DFT results

Task: estimate the r2SCAN meta-GGA result for NiCu₂ in I4/mmm (-2.4% [110] uniaxial strain, lateral dimensions fixed).
Answer: wavenumber of the lowest-lying optical phonon at the Brillouin zone centre (negative if imaginary) 161.8 1/cm

Task: estimate the r2SCAN meta-GGA result for RbNa₂CuO₂ in I4/mmm (remark: without LO-TO splitting).
Answer: highest-frequency Γ mode without LO–TO splitting 625 1/cm

Q: What does optB88-vdW give for Pd₅SnP in P4/mmm?
A: The electronic density of states near the Fermi level (within about 0.2 eV) is 0.463 states/eV per atom.

Q: What does DFT (PBEsol) give for Hg₃PbS₃Te in Pmn2₁ (remark: without LO-TO splitting)?
A: The highest-frequency Γ mode without LO–TO splitting is 286 1/cm.

Q: What does HSE12 give for KRhSe₂ in R3m?
A: The volume is 22.8 Å³ per atom.

Q: What does rSCAN give for zinc-blende magnesium selenide in F4̄3m (+2% (110) biaxial strain)?
A: The theoretical bandgap energy is 3.04 eV.
In experiments on unstrained MgSe (zinc blende, F-43m), the band gap is 4.05 eV (300 K).

Task: estimate the WC result for CdMg₃ZnS₂Te₃ in Cm (remark: doubtful).
Answer: directionally averaged hole effective mass (harmonic mean) 0.596 m_0

Q: What does r2SCAN meta-GGA give for Cd₃GeN in Pm3̄m?
A: The ρ is 7.372 g/cm³, the mean nearest-neighbour (NN) spacing is 2.475 angstrom, the a-axis lattice constant is 4.571 angstrom and the avg. NN distance at the Cd site (2 neighbors) is 2.285 angstrom.

Task: estimate the HSE03 result for MnPt5 in Cmmm.
Answer: magnetic moment per atom 0.96 μ_B/atom

Task: estimate the DFT (PBEsol) result for Ag₃SO₄F in P4̄3m (-3% [110] uniaxial strain, lateral dimensions fixed).
Answer: ΔE vs. the undeformed cell 3.329 meV per atom and uniaxial tensile stress (negative in compression) -2.741 GPa

Q: What does DFT (PBEsol) give for Be₂Hg₄TeSe₅ in Cm (-4.5% (001) biaxial strain) (remark: without LO-TO splitting)?
A: The highest-frequency Γ mode without LO–TO splitting is 542 1/cm.

Q: What does r2SCAN meta-GGA give for Ba₂OBrI in C2/m (remark: doubtful)?
A: The directionally averaged hole effective mass (harmonic mean) is 6.017 m_0.

Q: What does SevenNet-0 (machine-learned potential) give for TiAl in P21/m?
A: The ΔHf is -0.42 eV/atom.
Experimentally, TiAl (P4/mmm) has a formation enthalpy of -75 kJ/mol.

Task: estimate the MACE-MPA-0 (machine-learned potential) result for Ni₃InSi₂ in P6/mmm.
Answer: volume 14.3 Å³ per atom

Task: estimate the DFT (PBEsol) result for BaIr2BP in I4mm.
Answer: electronic density of states near the Fermi level (within about 0.2 eV) 0.242 states/eV per atom, VRH shear modulus G 67.65 GPa, Hill-averaged Young's modulus 168.2 GPa, stiffness matrix element C11 270.6 GPa, stiffness matrix element C12 114.2 GPa and stiffness matrix element C13 47.46 GPa

Task: estimate the r2SCAN meta-GGA result for SrZrAu₂ in P4/mmm.
Answer: electronic density of states near the Fermi level (within about 0.2 eV) 0.807 states/eV per atom, mean magnitude of the group velocity on the Fermi surface 3.793 10⁵ m/s, direction-averaged Drude plasma frequency 4.176 eV, intraband plasma frequency ωp (E ∥ ab) 4.877 eV, unscreened plasma frequency along c 2.178 eV and ρ0λ averaged over transport directions 14.09 10⁻¹⁶ Ω m²

Task: estimate the DFT (PBEsol) result for Mo₅Pt in Cmmm.
Answer: incompressibility 280 GPa

Q: What does rVV10 give for TaN2F4 in P-1 (-3% uniaxial strain along [001])?
A: The theoretical bandgap energy is 0.00 eV.

Task: estimate the DFT (PBEsol) result for Al3P2As in I-4m2.
Answer: ΔHf -0.53 eV/atom

Task: estimate the MACE-MPA-0+D3(BJ) (machine-learned potential) result for In₂TeS₄ in C2/m.
Answer: wavenumber of the lowest-lying optical phonon at the Brillouin zone centre (negative if imaginary) 26.81 1/cm

Q: What does DFT-LDA give for AlSnTe₃ in P3̄1m?
A: The wavenumber of the lowest-lying optical phonon at the Brillouin zone centre (negative if imaginary) is 30.48 1/cm.

Q: What does r2SCAN meta-GGA give for Pb₄Te₄SeS in P2/m?
A: The electronic density of states near the Fermi level (within about 0.2 eV) is 0.568 states/eV per atom.

Q: What does r2SCAN+D3(BJ) give for HfPbSe3Te in P3m1 (+2.4% biaxial strain in the (0001) plane, other dimensions held) (remark: without LO-TO splitting)?
A: The highest-frequency Γ mode without LO–TO splitting is 194 1/cm.

Q: What does DFT (PBEsol) give for chalcopyrite zinc silicon phosphide (pressure: 5 GPa) (remark: doubtful)?
A: The ε(0) is 12.2.
In the lab, ZnSiP2 (I-42d) at ambient pressure shows a static permittivity of 11.2.

Task: estimate the rSCAN result for BaAsH in P2₁/m.
Answer: CBM effective mass 0.45 m_0

Q: What does DFT (PBEsol) give for CsNa₂As in R3̄m?
A: The VRH shear modulus G is 9.52 GPa, the Hill-averaged Young's modulus is 22.92 GPa, the stiffness matrix element C11 is 46.72 GPa, the stiffness matrix element C12 is 11.25 GPa, the stiffness matrix element C13 is 1.66 GPa and the stiffness matrix element C33 is 14.77 GPa.

Q: What does r2SCAN+rVV10 give for La₃AuGa₂ in P4/mmm?
A: The ΔHf is -0.68 eV/atom.

Task: estimate the r2SCAN meta-GGA result for Cu₂InGaTe₄ in I4̄2m (remark: without LO-TO splitting).
Answer: highest-frequency Γ mode without LO–TO splitting 214 1/cm

Task: estimate the r2SCAN+SOC result for HfPdGa in P6̄m2.
Answer: volume 17.0 Å³ per atom
When HfPdGa (P-62c) is measured, the volume is 16.99 Å³/atom (293 K, diffraction).

Q: What does HSE06 hybrid DFT give for NaLiSe in P4₂/mmc?
A: The theoretical direct band gap is 3.477 eV.

Task: estimate the HSE06 hybrid DFT result for Ag₂CdVS₂Te₂ in Fmm2.
Answer: ΔHf -0.46 eV/atom

Q: What does PET-OMAD-S (machine-learned potential) give for B₄P₂AsSb in Pmm2 (pressure: 5 GPa)?
A: The lattice thermal conductivity (κxx + κyy + κzz)/3 at 300 K is 169.4 W/(m·K) and the average lattice thermal conductivity of the isotopically pure crystal at 300 K is 193.8 W/(m·K).